{"compound": "CaRu4Sn6", "space_group": "I-42m", "system": "(001) surface, 4.9 Å film", "method": "r2SCAN+SOC", "remark": "doubtful", "density of states within about 0.2 eV of the Fermi level [states/eV per atom]": 1.013}
{"compound": "Lu2Si2O7", "space_group": "P2_1/c", "method": "DFT-r2SCAN", "computed band gap [eV]": 5.49, "measured": "Lu2Si2O7 (C2/m): optical gap = 7.15 eV (10 K, exciton peak in synchrotron VUV luminescence excitation)"}